DFT results

compound  space group  theory  bulk modulus B [GPa]  lab value
magnesium orthosilicate  Fd-3m  PBE  172  bulk modulus = 184 GPa (spinel, 300 K)
Li2TiTeO6  R3  r²SCAN  147  -
Be1 Si1 Ti1  P6<sub>3</sub>/mmc  r²SCAN  142  -
As1 B4 P3  P-43m  r²SCAN  162  -
chalcopyrite CuBS<sub>2</sub>  -  PBE  114  -
Al1 C2 Li1 O6  C2/c  r2SCAN+rVV10  85  -
Os3 Re1 Tb2  P6<sub>3</sub>/mmc  PBE  209  -
TlLuMg3S5  P21/m  r2SCAN+rVV10  64  -
In4 P4 S1 Zn1  R3m  r2SCAN+rVV10  70  -
Gd1 Ni1  Cmcm  r²SCAN  75  -
Br3 N1 W1  P-42<sub>1</sub>m  r2SCAN+rVV10  19  -
Be1 Ca2 Cr1 N4  I-4  r2SCAN+rVV10  127  -
zircon-type PaSiO<sub>4</sub>  -  r²SCAN  186  -
4H-germanium  -  r2SCAN+rVV10  74  Ge (diamond structure, Fd-3m): bulk modulus = 74.9 GPa (295 K)
Al1 B1 Nb1  Cmcm  r²SCAN  192  -
Rh1 Sn1 Sr1  P4/nmm  r²SCAN  52  -
Ga1 Mg1 Sc1  P-62m  r²SCAN  70  -
Cd1 Sc1 Zr8  P2<sub>1</sub>/m  r²SCAN  88  -
BeB2O4  Cc  r²SCAN  250  -
Be4 Ru1 Si1  F-43m  r²SCAN  199  -
ErHf2B6  P6/mmm  PBE  221  -
B2 Os2 Sc1 V1  P-62m  r²SCAN  277  -
As2 Co2 Ni2 Rb1  R-3m  r²SCAN  69  -
K2NiF4-type strontium orthotitanate  -  r²SCAN  139  -
Be1 P1 Rb1  P4/nmm  r2SCAN+rVV10  26  -
Cl2 O11 Ti3 W2  P2<sub>1</sub>  r2SCAN+rVV10  55  -
B2 C2 Ce1  P4/mbm  r²SCAN  153  -
cesium nickel bromide  Pm-3m  r2SCAN+rVV10  38  -
lanthanum ferrite  P31c  r2SCAN+U  104  LaFeO3 (Pnma): bulk modulus = 175 GPa (powder, 110 K, high-pressure neutron diffraction to 6.4 GPa)
chromium vanadate  Cmmm  r2SCAN+U  237  CrVO4 (orthorhombic CrVO4-type (phase III), Cmcm): bulk modulus = 63 GPa (300 K, high-pressure powder XRD)
Tm3Sc4S8  R-3m  PBE  86  -
B1 N1 Ti3  Cmcm  r²SCAN  207  -